DFT results

MnPSe3 in R-3, #148; PBE+D3 (remark: D3 may have made this false); Mn spin magnetic moment m_s 4.12 μ_B; vs measured: ordered moment = 4.67 μB (for Mn, give or take 0.15, at 15 K, by neutron total scattering, on a powder)
type-a KCuF3; SCAN (remark: without LO-TO splitting); highest-frequency Γ mode without LO–TO splitting 525 1/cm